Simulation summary

## Y3CuAg2 (P4/mmm, #123)
PET-OMAD-S (machine-learned potential) results
cell volume per atom: 22.0 A^3/atom

## W2Ru2CoPdSi6 (Fmm2)
OFR2 results
remark: doubtful: it includes the strain energy of another functional's geometry
energy of mixing ΔE_mix (reference states: WRuCoSi3 and WRuPdSi3, both in space group Pmm2): -10.65 meV/atom

## Mg2Zn3Ga4 (Fmmm, #69), (110) facet, 6.6 Å thin film
hybrid DFT (HSE06) results
computed bandgap: 0.00 eV

## ZrNbV4Ir2 (Pm, #6)
DFT (LDA) results
computed bandgap: 0.00 eV

## CoCuAl5 (R3m, #160), (11-20) facet, 5.6 Å thin film
DFT (PBEsol) results
net magnetic moment μ: 0.13 μ_B/atom

## Ni3PdAl4 (R3, #146)
PBEsol+DMFT results
maximum PM-phase persistent d-shell moment: 0.015 μB
largest instantaneous d-shell magnetic moment: 0.948 μB
ratio of the quasiparticle effective mass to the band mass: 1.138

## RbScO2 (I-42d), (110) surface, 8.4 Å film
r²SCAN+D3(BJ) results
ionization potential: 4.45 eV

## LuLi5 (C2/m, #12)
DFT (PBEsol) results
B0: 19 GPa

## Mo₃ReS₄Se₄ (Imm2), neutral Re antisite on the Se site (next to 3 Mo), 24-atom simulation cell
rVV10 results
electronic density of states near the Fermi level (within about 0.4 eV): 0.510 states/eV per atom

## USeTe (Pnma), (110) surface, 5.5 Å film
DFT (PBEsol) results
electronic density of states near the Fermi level (within about 0.2 eV): 1.641 states/eV per atom
spin polarisation in the vicinity of the Fermi level: 92.20 %
largest local magnetic moment (spin contribution): 2.053 μB

## MgB2F8 (C2/m, #12), two-dimensional crystal, 1-layer slab
HSE06+D3 results
CBM depth below vacuum: 1.88 eV

## cubic boron monophosphide, Pt dopant on a B site (PtB), site fraction 1/27
DFT (r2SCAN) results
remark: doubtful
computed largest gap near EF: 0.286 eV
measured: undoped BP (F-43m): band gap 2.0 eV (300 K)

## 6H-barium ruthenium trioxide, La dopant on a Ba site (LaBa) (site 1 of 2), site fraction 1/6
DFT (LDA) results
electronic density of states near the Fermi level (within about 0.4 eV): 0.643 states/eV per atom

## ScCuSSe (C2/m)
DFT (PBEsol) results
B0: 70 GPa

## BaMgAu2, (11-20) surface slab, roughly 14 angstroms thick, using the ordered phase's crystallographic axes, outermost gold atoms replaced by palladium
DFT (r2SCAN) results
electronic density of states near the Fermi level (within about 0.2 eV): 0.373 states/eV per atom

## ordered Mg0.5Cd0.5S0.5Se0.5 (P3m1, #156), (11-20) facet, 8.3 Å thin film
HSE12 results
computed direct band gap: 3.611 eV